Computed values

CsCl-type CsBr [Pm-3m, No. 221], at 3 gigapascals; DFT-LDA (remark: without LO-TO splitting); highest zone-center phonon frequency 107 cm⁻¹ [experiment: CsBr (Pm-3m) at ambient pressure: highest zone-centre phonon 76.39 cm⁻¹ (measured phonon dispersion)]
LuInGa2O6 [P-3m1]; r2SCAN meta-GGA (remark: without LO-TO splitting); highest zone-center phonon frequency 698 cm⁻¹
chalcopyrite CuGaTe2 [I-42d], -1.6% biaxial strain in the (001) plane; DFT (PBE) (remark: without LO-TO splitting); highest zone-center phonon frequency 200 cm⁻¹
MgHg4S5 [I-4m2]; MACE-MPA-0 (machine-learned potential) (remark: without LO-TO splitting); highest zone-center phonon frequency 308 cm⁻¹